Simulation summary

trigonal AlCaGeH in P3m1 / an optimally tuned hybrid with spin-orbit coupling / theoretical energy band gap: 0.94 eV
orthorhombic Cu2KF5 in Cmmm / DFT (r2SCAN) / theoretical energy band gap: 1.20 eV
zinc-blende GaP in F-43m / DFT (r2SCAN) / theoretical energy band gap: 1.84 eV; vs lab value: band gap 2.25 eV (zincblende, 300 K)
La3TlN in Pm-3m / DFT (r2SCAN) / theoretical energy band gap: 0.00 eV
orthorhombic Mo3Sc2O12 / DFT (r2SCAN) / theoretical energy band gap: 4.05 eV
monoclinic ZrCu2Ba2S5 in C2/m / hybrid DFT (HSE06) / theoretical energy band gap: 0.90 eV
tetragonal ZrGeSb in P4/nmm / DFT (r2SCAN) / theoretical energy band gap: 0.00 eV
WMo2Te2O15 in Cc, no spin / DFT (r2SCAN) / theoretical energy band gap: 2.18 eV
monoclinic WVNaO6 in Cc / DFT (r2SCAN) / theoretical energy band gap: 2.80 eV
orthorhombic TiBaOF4 in Pca21 / DFT (r2SCAN) / theoretical energy band gap: 4.50 eV
rhombohedral BiRbS2 in R-3m / hybrid DFT (HSE06) / theoretical energy band gap: 2.05 eV; vs lab value: band gap 1.36 eV (300 K, thermal gap)
orthorhombic TiMgN2 in Pmmn / hybrid DFT (HSE06) / theoretical energy band gap: 1.98 eV
Cd2AuNbF6 in P-31m / vdW-DF3-opt2 / theoretical energy band gap: 0.00 eV
tetragonal AgBTe2 in I-42d / r2SCAN+rVV10 / theoretical energy band gap: 1.38 eV
cubic Ti2CsO3F3 in F-43m / hybrid DFT (HSE06) / theoretical energy band gap: 5.42 eV
triclinic NaNbSi2O7·3H2O in P1 / hybrid DFT (HSE06) / theoretical energy band gap: 5.23 eV
tetragonal SnBaLi2S4 in I-42m, start: r²SCAN / GW (G₀W₀@r2SCAN) / theoretical energy band gap: 4.33 eV; vs lab value: band gap 3.07 eV (powder)
CaBiO2Cl in P21/m / hybrid DFT (HSE06) / theoretical energy band gap: 4.55 eV
monoclinic Sr(BrO3)2·H2O in C2/c / DFT (r2SCAN) / theoretical energy band gap: 4.74 eV
hexagonal PbIn3Tl2Ba5 in P-6m2 / DFT (r2SCAN) / theoretical energy band gap: 0.00 eV
hexagonal Cd3Cs4 in P63/m / DFT (r2SCAN) / theoretical energy band gap: 0.00 eV
monoclinic SbAsO3 in P21/c / r2SCAN+rVV10 / theoretical energy band gap: 3.62 eV
anatase TiO2 / hybrid DFT (HSE06) / theoretical energy band gap: 3.64 eV; vs lab value: band gap 3.3 eV (anatase, powder, UV-vis diffuse reflectance)
Ba4CdSn6 in P-6m2 / r2SCAN+rVV10 / theoretical energy band gap: 0.00 eV